Q: What does MACE-MPA-0 (machine-learned potential) give for Zr₂ScAl [P4mm]?
A: The C44 is 60.61 GPa, the Hill-averaged Poisson ratio is 0.322, the polycrystalline P-wave velocity is 5.197 km/s, the transverse elastic wave velocity in the polycrystal is 2.660 km/s and the θ_D^el is 319.2 K.

Q: What does PET-OMAD-S (machine-learned potential) give for GaAlAsBi [P3m1]?
A: The C44 is 13.84 GPa, the Hill-averaged Poisson ratio is 0.320, the polycrystalline P-wave velocity is 3.583 km/s, the transverse elastic wave velocity in the polycrystal is 1.845 km/s and the θ_D^el is 205.2 K.

Q: What does PET-OMat-S (machine-learned potential) give for ZnAg₂Pd₂ [I4/mmm]?
A: The C44 is 61.92 GPa, the Hill-averaged Poisson ratio is 0.342, the polycrystalline P-wave velocity is 4.054 km/s, the transverse elastic wave velocity in the polycrystal is 1.987 km/s and the θ_D^el is 264.0 K.

Q: What does MACE-MPA-0 (machine-learned potential) give for ordered Ta₀.₅Nb₀.₅C [P6̄m2]?
A: The C44 is 108.4 GPa, the Hill-averaged Poisson ratio is 0.375, the polycrystalline P-wave velocity is 6.400 km/s, the transverse elastic wave velocity in the polycrystal is 2.859 km/s and the θ_D^el is 407.8 K.

Task: estimate the PET-OMAD-S (machine-learned potential) result for Ba₃S₂Se [P3̄m1].
Answer: C44 31.80 GPa, Hill-averaged Poisson ratio 0.273, polycrystalline P-wave velocity 3.945 km/s, transverse elastic wave velocity in the polycrystal 2.203 km/s and θ_D^el 227.6 K

Q: What does SevenNet-l3i5 (machine-learned potential) give for Al₂AgAu₂La [P3̄m1]?
A: The C44 is 18.68 GPa, the Hill-averaged Poisson ratio is 0.382, the polycrystalline P-wave velocity is 3.364 km/s, the transverse elastic wave velocity in the polycrystal is 1.471 km/s and the θ_D^el is 179.8 K.

Q: What does PET-OMat-S (machine-learned potential) give for Ga3Al3P4As2 [P3m1]?
A: The C44 is 39.94 GPa, the Hill-averaged Poisson ratio is 0.244, the estimated Vickers hardness (empirical correlation) is 6.775 GPa, the polycrystalline P-wave velocity is 6.082 km/s, the transverse elastic wave velocity in the polycrystal is 3.538 km/s and the θ_D^el is 418.5 K.

Q: What does PET-MAD-S 1.6 (machine-learned potential) give for Sr2AlTaO6 [I4/m]?
A: The C44 is 127.0 GPa, the Hill-averaged Poisson ratio is 0.228, the polycrystalline P-wave velocity is 7.025 km/s, the transverse elastic wave velocity in the polycrystal is 4.170 km/s and the θ_D^el is 603.8 K.

Experiment gives AgInTe2 (I-42d) a longitudinal speed of sound of 3.159 km/s (diamond-like, ceramic, ultrasonic resonance interference), a transverse speed of sound of 1.504 km/s (polycrystal, 295 K, ultrasonic pulse-echo) and a Debye temperature of 155.9 K (extrapolated to 0 K).
Q: What does PET-OMAD-S (machine-learned potential) give for chalcopyrite silver indium ditelluride?
A: The C44 is 22.30 GPa, the Hill-averaged Poisson ratio is 0.322, the polycrystalline P-wave velocity is 3.207 km/s, the transverse elastic wave velocity in the polycrystal is 1.644 km/s and the θ_D^el is 170.7 K.

Q: What does MACE-MPA-0 (machine-learned potential) give for ordered In₀.₆Al₀.₄P₀.₄As₀.₆ [R3m]?
A: The C44 is 22.19 GPa, the Hill-averaged Poisson ratio is 0.324, the estimated Vickers hardness (empirical correlation) is 4.042 GPa, the polycrystalline P-wave velocity is 4.819 km/s, the transverse elastic wave velocity in the polycrystal is 2.461 km/s and the θ_D^el is 278.0 K.

Task: estimate the PET-OMat-S (machine-learned potential) result for VHf₂C₂ [R3̄m].
Answer: C44 34.74 GPa, Hill-averaged Poisson ratio 0.315, polycrystalline P-wave velocity 5.084 km/s, transverse elastic wave velocity in the polycrystal 2.640 km/s and θ_D^el 371.5 K

Task: estimate the PET-MAD-S 1.6 (machine-learned potential) result for Cu₃YGe [P4mm].
Answer: C44 66.66 GPa, Hill-averaged Poisson ratio 0.299, polycrystalline P-wave velocity 4.852 km/s, transverse elastic wave velocity in the polycrystal 2.596 km/s and θ_D^el 341.1 K

Q: What does PET-OMat-S (machine-learned potential) give for In2GaAl3Sb6 [P3m1]?
A: The C44 is 19.34 GPa, the Hill-averaged Poisson ratio is 0.273, the estimated Vickers hardness (empirical correlation) is 3.487 GPa, the polycrystalline P-wave velocity is 3.941 km/s, the transverse elastic wave velocity in the polycrystal is 2.202 km/s and the θ_D^el is 229.2 K.

Q: What does PET-OMat-S (machine-learned potential) give for SrPdAl3 [I4mm]?
A: The C44 is 37.22 GPa, the Hill-averaged Poisson ratio is 0.303, the polycrystalline P-wave velocity is 5.003 km/s, the transverse elastic wave velocity in the polycrystal is 2.660 km/s and the θ_D^el is 319.8 K.

Task: estimate the PET-MAD-S 1.6 (machine-learned potential) result for Al₅PtRh₄ [P4/mmm].
Answer: C44 110.2 GPa, Hill-averaged Poisson ratio 0.299, polycrystalline P-wave velocity 5.536 km/s, transverse elastic wave velocity in the polycrystal 2.964 km/s and θ_D^el 414.0 K

Q: What does MACE-MPA-0 (machine-learned potential) give for Al₂Au₃PdZr₂ [P3m1]?
A: The C44 is 53.00 GPa, the Hill-averaged Poisson ratio is 0.318, the polycrystalline P-wave velocity is 4.424 km/s, the transverse elastic wave velocity in the polycrystal is 2.286 km/s and the θ_D^el is 289.0 K.